How well do first-principles methods describe KCu2VSe4 (Ama2)?

Volume
- calculated, r2SCANh: 24.89 Å³/atom
- calculated, MACE-MPA-0 (machine-learned potential): 26.05 Å³/atom
- calculated, GGA-PBE: 25.7 Å³/atom
- calculated, r²SCAN: 24.81 Å³/atom
- calculated, r2SCAN+rVV10: 23.95 Å³/atom
- expt.: 24.37 Å³/atom (293 K, diffraction)